K2Ga2O9P2 (space group P-1) by r²SCAN => cell volume per atom 14.8 Å^3/atom
Ga3MgCa4 (space group P4/mmm) by r²SCAN => cell volume per atom 25.5 Å^3/atom
Pt3KO6 (space group Cmmm) by r²SCAN => cell volume per atom 12.2 Å^3/atom
Bi2TlK3S6 (space group C2/m) by r2SCAN+rVV10 => cell volume per atom 26.3 Å^3/atom
GaFeRh2 (space group Fm-3m) by r²SCAN => cell volume per atom 13.4 Å^3/atom
Sc4GeCBi (space group Cmcm) by r²SCAN => cell volume per atom 20.4 Å^3/atom
Na2ScCO7P (space group P21/m) by r²SCAN => cell volume per atom 13.1 Å^3/atom
Nb3SeI6Cl (space group P3m1) by r2SCAN+rVV10 => cell volume per atom 30.3 Å^3/atom
InV4C2S (space group P-6m2) by r²SCAN => cell volume per atom 12.2 Å^3/atom
C26H26F6N8O6Si (space group P-1) by r2SCAN+rVV10 => cell volume per atom 9.3 Å^3/atom
C24H24F6PS16 (space group P-1) by r2SCAN+rVV10 => cell volume per atom 11.9 Å^3/atom [lab value: volume 12.77 Å³/atom (298 K, diffraction)]
CoY8 (space group P-62m) by r²SCAN => cell volume per atom 30.1 Å^3/atom
CaKCsH4 (space group I4mm) by r²SCAN => cell volume per atom 21.6 Å^3/atom
K2B2Se7 (space group C2/c) by r2SCAN+rVV10 => cell volume per atom 25.8 Å^3/atom [lab value: volume 25.83 Å³/atom (diffraction)]
MgY3 (space group P4/mmm) by r²SCAN => cell volume per atom 30.8 Å^3/atom
Ni3Nb2Se8 (space group Pbam) by r²SCAN => cell volume per atom 21.6 Å^3/atom
RuTiHf (space group Imma) by r²SCAN => cell volume per atom 17.1 Å^3/atom
TlBi3F10 (space group Fm-3m) by r²SCAN => cell volume per atom 15.6 Å^3/atom
Ga4Pr9 (space group I4/m) by r²SCAN => cell volume per atom 30.0 Å^3/atom
Ba2CuAuSb2 (space group P-6m2) by r2SCAN+rVV10 => cell volume per atom 29.8 Å^3/atom
CaHf2ZrN4 (space group Imma) by r²SCAN => cell volume per atom 12.2 Å^3/atom
C22H18Cl2N2Pd (space group P-1) by r2SCAN+rVV10 => cell volume per atom 10.0 Å^3/atom [lab value: volume 10.53 Å³/atom (200 K, diffraction)]
Ti2IrCu (space group Cmcm) by r²SCAN => cell volume per atom 14.6 Å^3/atom
Zn4AgPd (space group C2/m) by r²SCAN => cell volume per atom 14.5 Å^3/atom
Nb2Mn3Pt4 (space group C2/m) by r²SCAN => cell volume per atom 15.3 Å^3/atom
Si2H6S (space group Pbcn) by r2SCAN+rVV10 => cell volume per atom 13.6 Å^3/atom [lab value: volume 14.48 Å³/atom (diffraction)]
Tc4ThGe2 (space group Cmmm) by r²SCAN => cell volume per atom 17.4 Å^3/atom
LiCmW2O8 (space group P-1) by r²SCAN => cell volume per atom 12.8 Å^3/atom
InPSe3S (space group P1) by r2SCAN+rVV10 => cell volume per atom 26.8 Å^3/atom
Co2IrSb6 (space group P-31m) by r²SCAN => cell volume per atom 21.5 Å^3/atom
Ba3GdB3O9 (space group R-3) by r²SCAN => cell volume per atom 14.6 Å^3/atom
TiScGe (space group I4/mmm) by r²SCAN => cell volume per atom 18.7 Å^3/atom